r2SCAN+rVV10 predicts that Ga$_{2}$SnTe$_{4}$ (space group #85) has a volume per atom of 31.3 Å3/atom.

r2SCAN+rVV10 gives LuSi$_{3}$O (space group #164) a volume per atom of 17.6 Å3/atom.

r²SCAN predicts that BaTi$_{2}$SnO$_{6}$ (space group #160) has a volume per atom of 12.9 Å3/atom.

r2SCAN+rVV10 predicts that Li$_{2}$C$_{2}$ (space group #71) has a volume per atom of 11.5 Å3/atom. In experiments on it, the volume is 11.99 Å³/atom (diffraction).

r2SCAN+rVV10 predicts that ordered Zr$_{0.5}$Ti$_{0.5}$Te$_{2}$ (space group #10) has a volume per atom of 29.1 Å3/atom.

r²SCAN gives SrMgZn$_{2}$O$_{4}$ (space group #8) a volume per atom of 13.7 Å3/atom.

r2SCAN+rVV10 predicts that BiSnSe2 (space group P4/mmm) has a volume per atom of 27.7 Å3/atom.

r²SCAN gives Mo$_{7}$N$_{8}$ (space group #10) a volume per atom of 10.4 Å3/atom.

r²SCAN gives ScZrNb$_{3}$C$_{3}$N$_{2}$ (space group #160) a volume per atom of 11.4 Å3/atom.

r²SCAN gives PbGdFeTiO$_{6}$ (space group #4) a volume per atom of 11.9 Å3/atom.

r²SCAN predicts that ordered BeSe$_{0.5}$S$_{0.5}$ (space group #122) has a volume per atom of 15.8 Å3/atom.

r2SCAN+U predicts that Ba2CuUO6 (space group I4/m) has a volume per atom of 14.9 Å3/atom.

HSE predicts that Mn$_{2}$GeO$_{6}$ (space group #136) has a volume per atom of 9.2 Å3/atom.

r²SCAN gives Mn$_{16}$Ge$_{3}$SbTe$_{8}$ (space group #12) a volume per atom of 25.3 Å3/atom.

r²SCAN gives Ba$_{2}$TaMoO$_{6}$ (space group #123) a volume per atom of 13.7 Å3/atom.

r²SCAN gives Li$_{2}$CaO (space group #129) a volume per atom of 17.3 Å3/atom.

HSEsol predicts that Cs$_{4}$LiSn$_{8}$TeI$_{2}$Cl$_{17}$ (space group #1) has a volume per atom of 33.4 Å3/atom.

r²SCAN predicts that BaSrSn (space group Pnma) has a volume per atom of 41.5 Å3/atom.

r²SCAN gives IrPTe (space group #29) a volume per atom of 18.7 Å3/atom.

r²SCAN predicts that Re$_{8}$OsPt (space group #164) has a volume per atom of 14.6 Å3/atom.

r²SCAN gives Sr$_{3}$Sc$_{2}$Si$_{3}$O$_{12}$ (space group #230) a volume per atom of 12.3 Å3/atom.

r2SCAN+U gives CaCo3O(PO4)3 (space group P21/m) a volume per atom of 11.7 Å3/atom.

r²SCAN predicts that Pt2Be2Zn (space group Immm) (no spin) has a volume per atom of 12.5 Å3/atom.

r²SCAN gives YPd$_{5}$Zn$_{2}$ (space group #139) a volume per atom of 15.7 Å3/atom.

r²SCAN predicts that MnGe$_{2}$O$_{6}$ (space group #58) has a volume per atom of 9.3 Å3/atom.

B3LYP gives BeB$_{2}$O$_{4}$ (space group #148) a volume per atom of 7.2 Å3/atom.

r2SCAN+rVV10 gives Si8BC8P (space group P3m1) a volume per atom of 10.5 Å3/atom.

r²SCAN gives Si2B (space group I41/amd) a volume per atom of 14.7 Å3/atom.

r2SCAN+rVV10 predicts that TlCa$_{2}$SbO$_{6}$ (space group #14) has a volume per atom of 12.9 Å3/atom.

r²SCAN gives TiWN2 (space group P4/mmm) a volume per atom of 9.8 Å3/atom.

r²SCAN gives Ta$_{3}$Mo$_{4}$Sb (space group #146) a volume per atom of 17.1 Å3/atom.

r²SCAN gives Fe$_{2}$GeS$_{4}$ (space group #82) a volume per atom of 20.6 Å3/atom.